We ran PET-OMAD-S (machine-learned potential) on a neutral molybdenum vacancy in ordered W$_{0.75}$Mo$_{0.25}$N (space group P3m1, no. 156) (vs. pure elements, 32 atoms/cell) and found that its formation energy is 2.17 eV. We ran PBE on a (110) slab of ordered Sc$_{0.8}$Ga$_{0.2}$N (space group C2/m, no. 12) (8.9-Å-thick slab) and found that its calculated bandgap is 0.86 eV. We ran PBEsol on a (11$\bar{2}$0) slab of MnSiSb$_{2}$ (space group P3m1, no. 156) (6.0-Å-thick slab) and found that its mean NN distance is 2.574 Å, its slab thickness between the outermost nuclei is 4.603 Å and its closest atom–atom distance is 2.342 Å. We ran PBE on CdIn4As4Se (space group R3m) and found that its lattice parameter a is 4.377 Å, its lattice constant c is 53.66 Å, its crystallographic density D$_{x}$ is 5.319 g/cm³, its mean NN distance is 2.663 Å and its mean separation ⟨d⟩ between indium and its 4 closest neighbors is 2.677 Å. We ran rev-vdW-DF2 on Cl substituting for Se in BiSb3SeTe5 (space group R3m) (1 in 4) (remark: doubtful: it includes the strain energy of another functional's geometry) and found that its substitution energy E$_{sub}$ is -0.30 eV. We ran WC on a two-dimensional (2D) nanosheet of SiGeS$_{2}$Se$_{2}$ (remark: doubtful: the k-mesh, or the interpolation on it, may be too coarse) and found that its work function φ is 5.49 eV. When Ga$_{4}$Al$_{3}$InO$_{12}$ (space group R3, no. 146) is calculated with PBE, the energy relative to the composition-weighted average of GaAlO$_{3}$ and GaInO$_{3}$ in their R$\bar{3}$ forms is 32.60 meV/atom. When a (100) slab of ordered Hf$_{0.5}$Ti$_{0.5}$N (space group P4/nmm, no. 129) (9.4-Å-thick slab) is calculated with rev-vdW-DF2, the work function φ is 3.72 eV. When GaAlNAs (space group P3m1, no. 156) is calculated with LDA, the average DOS within approximately ±0.2 eV of the Fermi level is 0.102 states/eV per atom. When a (100) slab of In$_{2}$Te$_{5}$ (space group I4/m, no. 87) (12.0-Å-thick slab) is calculated with PBE+D3(BJ), the EA is 4.15 eV. When a (110) slab of ordered In$_{0.5}$Al$_{0.5}$N (space group I$\bar{4}$2d, no. 122) (6.6-Å-thick slab) is calculated with PBEsol, the IP is 5.33 eV. We ran PBEsol on the (100) surface of Al5P4As (space group Imm2) (5.8 Å film) and found that its IP is 5.52 eV. Measurements on bulk Ta2O5 (Amm2) find a band gap of 4.0 eV (powder, diffuse reflectance). We ran PBEsol on a (010) slab of Ta$_{2}$O$_{5}$ (space group Pmmn, no. 59) (13.0-Å-thick slab) and found that its calculated lowest direct band-gap energy E$_{dir}$ is 2.017 eV. When TaNbW$_{2}$SSe$_{7}$ (space group Pm, no. 6) is calculated with GFN1-xTB (tight binding), the bulk modulus B$_{0}$ is 55 GPa. We ran PBE on a neutral silver vacancy in Ta$_{2}$AgAl$_{5}$ (space group P4/mmm, no. 123) (vs. pure elements, 32 atoms/cell) and found that its formation energy is 0.69 eV. We ran PBE on bismuth replacing tellurium (site 2 of 3) in Be$_{2}$Zn$_{3}$Se$_{2}$Te$_{3}$ (space group Cm, no. 8) (site fraction 1/9) (remark: doubtful: the moment doesn't fit the electron count, so bands are partly filled on this k-mesh) and found that its calculated electronic gap between occupied and empty levels is 0.000 eV. We ran PBE on Tl$_{3}$VSe$_{4}$ (space group I$\bar{4}$3m, no. 217) and found that its calculated maximum bandgap in the neighbourhood of the Fermi energy is 1.553 eV and its calculated electronic gap between occupied and empty levels is 1.553 eV. When the (010) surface of TaNbAsP (space group Imm2) (10.2 Å film) is calculated with r2SCAN+SOC, the average DOS within approximately ±0.2 eV of the Fermi level is 0.482 states/eV per atom. We ran PBEsol on Zn$_{6}$SeS$_{2}$Te$_{3}$ (space group P31m, no. 157) and found that its bulk modulus B$_{0}$ is 59 GPa. When BaScO$_{2}$I (space group C2/c, no. 15) is calculated with HSE03, the calculated maximum bandgap in the neighbourhood of the Fermi energy is 3.950 eV and the calculated electronic gap between occupied and empty levels is 3.950 eV. When a (110) slab of MgIn (space group P4/mmm, no. 123) (9.3-Å-thick slab) is calculated with MACE-MPA-0 (machine-learned potential), the E$_{surf}$ is 0.51 J/m2. We ran PBE on a (110) slab of C1b NiMnSb (8.3-Å-thick slab) and found that its work function φ is 4.38 eV. When HfSnTe4 (space group P2/m) is calculated with LDA, the cell volume per atom is 30.0 A^3/atom. We ran PBE on the (11-20) surface of BaHgO2 (space group R-3m) (6.3 Å film) and found that its mean NN distance is 2.145 Å, its slab thickness between the outermost nuclei is 3.951 Å and its closest atom–atom distance is 1.989 Å.